Q: What does PBE+U+D3(BJ) give for SnCdCu2O4 (space group C2/m) (-1.5% biaxial strain in the (001) plane)?
A: The elastic strain energy is 3.898 meV atom⁻¹ and the average in-plane stress (tensile positive) is -2.857 GPa.

Task: estimate the DFT (PBEsol) result for tetragonal perovskite VPbO3.
Answer: volume per atom 13.3 Å^3/atom
In experiments on it, the volume is 13.49 Å³/atom (293 K, diffraction).

Task: estimate the SevenNet-l3i5 (machine-learned potential) result for FeIr3 (space group Pm-3m).
Answer: E_form -0.01 eV atom⁻¹

Task: estimate the WC+U result for Mn2CaO4 (space group C2/c).
Answer: magnetization M 0.00 Bohr magnetons per atom

Q: What does GLLB-SC give for KSrCO3F (space group P-6m2) (-1% biaxial strain in the (0001) plane)?
A: The computed smallest direct gap is 8.774 eV.
Measurements on unstrained KSrCO3F (P-6m2) find an optical gap of 6.36 eV (single crystal, UV transmission cut-off wavelength).

Task: estimate the DFT (PBE) result for MgZnO2 (space group R3m).
Answer: static dielectric constant ε_0 7.8

Task: estimate the DFT (PBE) result for NiCo2Fe (space group P4/mmm) (on the lattice of FePt2Ni).
Answer: near-Fermi-level density of states (DOS, window half-width ≈ 0.2 eV) 1.571 states/eV per atom, average Fermi velocity 2.101 10⁵ m/s, degree of spin polarisation around E_F -79.46 % and highest spin moment of any atom 2.840 Bohr magnetons

Task: estimate the DFT (PBEsol) result for GeSi3O8 (space group P2/m).
Answer: harmonic mean of the directional hole effective masses 1.255 m0

Q: What does DFT (PBEsol) give for C14 Al2Hf (+3% biaxial strain in the (0001) plane)?
A: The elastic strain energy is 24.33 meV atom⁻¹ and the average in-plane stress (tensile positive) is 7.242 GPa.

Task: estimate the r2SCAN meta-GGA result for wurtzite GaP (space group P63mc) (at 2 GPa).
Answer: computed smallest direct gap 1.805 eV
Measurements on GaP (P63mc) find a band gap of 2.19 eV (nanostructure, film, 10 K, photoluminescence excitation).

Q: What does PBE+SOC give for TiGe (space group I-4m2)?
A: The near-Fermi-level density of states (DOS, window half-width ≈ 0.2 eV) is 0.384 states/eV per atom.

Q: What does r²SCANh give for GaS (space group R-3m) (+2.4% biaxial strain in the (0001) plane)?
A: The computed smallest direct gap is 1.775 eV.
Measurements on GaS (3-layer polytype, R-3m) find a band gap of 2.55 eV (film, room-temperature photoluminescence).